DFT results

* SrTi(BO3)2 [P63/m]: hybrid DFT (HSE06) theoretical smallest direct gap 4.90 eV
* RbAgLa2Se4 [R-3m]: r²SCAN+rVV10 theoretical bandgap energy 2.35 eV
* Li2CoSiO4 (lithium cobalt silicate) [Pmn21], double counting: following, kelvin: 600: PBEsol+DMFT at 600 K average long-lived magnetic moment of the Co atoms from DMFT 2.9 μB
* Y2Cu2BeSi3 [Amm2]: DFT (r2SCAN) shear modulus μ 85 GPa, Young modulus 203 GPa
* NaW2CN2 [P63/mmc]: DFT (PBE) density 10.89 g/cm3, energy above the lowest-energy combination of other phases 27 meV/atom, cohesive energy (E_coh) 6.37 eV atom⁻¹, density of states at the Fermi level 0.42 per eV per atom
* Ruddlesden-Popper strontium orthotitanate [I4/mmm], element: Ti: PBEsol+U+V mean linear-response U 6.02 eV, mean linear-response V (metal–ligand) 1.48 eV, d character of the VBM (PBEsol+U+V) 0.0 %
* KNa2BiF6 [R3]: r²SCAN+rVV10 V/N 15.6 Å³ per atom
* Li3Mg2Zr2B2 [P-6m2]: DFT (r2SCAN) magnetic moment 0.00 μB per atom
* Cs3RuO5 [Ibam]: DFT (r2SCAN) density 4.63 g/cm3, cohesive energy (E_coh) 3.86 eV atom⁻¹
* Ba4ZrV3O12 [P4mm]: DFT (r2SCAN) V/N 13.2 Å³ per atom
* Mg5N2TeI2 [I4/mmm]: a learned potential, on a structure that the potential relaxed and DFT didn't MLIP-relaxed volume (no DFT relaxation) 21.15 Å³ per atom, ΔEf with both energy and relaxation from an ML potential instead of DFT -0.958 eV atom⁻¹, MLIP energy above competing phases (MLIP-relaxed structure, no DFT relaxation) 88 meV/atom
* Cs2WO4 (cesium tungstate) [C2]: r²SCAN+rVV10 magnetic moment 0.00 μB per atom
* Rb3CrI5Cl [Amm2]: r²SCAN+rVV10 density 3.67 g/cm3, energy above the lowest-energy combination of other phases 87 meV/atom, cohesive energy (E_coh) 2.81 eV atom⁻¹
* FeNi2Pt [I-4m2]: DFT (r2SCAN) r²SCAN magnetocrystalline anisotropy field 5.2 T, r²SCAN magnetic hardness parameter 1.49, BH_max limit from the r2SCAN functional 275 kJ/m³, magnetization μ_0M (r2SCAN) 1.18 T
* TiTaTe4 [P2/m]: r²SCAN+rVV10 density 7.31 g/cm3, energy above the lowest-energy combination of other phases 24 meV/atom, cohesive energy (E_coh) 4.48 eV atom⁻¹, density of states at the Fermi level 0.53 per eV per atom
* RbIO3 (rubidium iodate) [R3m]: DFT (PBE) theoretical smallest direct gap 2.88 eV [experimental value: optical gap 4.0 eV (at an unstated temperature)]
* spinel AlV2O4 [Fd-3m]: DFT (r2SCAN) max. atomic moment 1.77 μB, modulus of the electron spin polarization P(EF) 0.0 %
* Ag2Pd3O8 [C2/m]: DFT (r2SCAN) (remark: the magnetic order is undecided) max. atomic moment 0.05 μB, magnetization 0.01 T, modulus of the electron spin polarization P(EF) 11 %, energy change from FM to the most stable non-FM ordering 0.3 meV per magnetic atom
* Na2HfS3 [C2/m]: G0W0 with the Bethe-Salpeter equation (from r²SCAN) energy of the lowest-lying direct excitonic state at the G₀W₀+BSE level 3.42 eV, theoretical exciton binding energy included in the optical gap 0.32 eV
* TlBa2TeO6 [R-3]: DFT (r2SCAN) density 7.41 g/cm3, energy above the lowest-energy combination of other phases 7 meV/atom, cohesive energy (E_coh) 4.53 eV atom⁻¹, density of states at the Fermi level 0.12 per eV per atom
* CrMnB [Fddd]: DFT (PBE) density 7.19 g/cm3, energy above the lowest-energy combination of other phases -7 meV/atom, cohesive energy (E_coh) 5.15 eV atom⁻¹, density of states at the Fermi level 0.72 per eV per atom
* Cr2Mo2N5 [I4/mmm]: r²SCANh formation energy from the elements -0.58 eV atom⁻¹
* CuAuSe4 [P21/m]: DFT (PBE) formation energy from the elements -0.09 eV atom⁻¹
* Fr2Se2 [P-62m]: r²SCAN+rVV10 bulk modulus B 14 GPa
* K2NaVOF5 [I4mm]: DFT (r2SCAN) V/N 14.0 Å³ per atom
* LuFeF6 [R-3]: r²SCAN+U V/N 15.2 Å³ per atom
* Co3NiPtCu [C2]: DFT (r2SCAN) energy change from FM to the most stable non-FM ordering 103 meV per magnetic atom
* ordered Mg0.5Hg0.5O [R-3m]: an optimally tuned hybrid with spin-orbit coupling theoretical bandgap energy 3.64 eV
* ThTa4C5 [P63/mmc], no spin: DFT (r2SCAN) V/N 12.2 Å³ per atom
* Pb3O2(TeO3) [Cmc21]: DFT (PBE) V/N 21.3 Å³ per atom
* dittmarite-type KMnPO4·H2O: r²SCAN+U+rVV10 density 3.05 g/cm3, energy above the lowest-energy combination of other phases -14 meV/atom
* Cu2TiBr6 [C2/m]: r²SCAN+rVV10 formation energy from the elements -0.88 eV atom⁻¹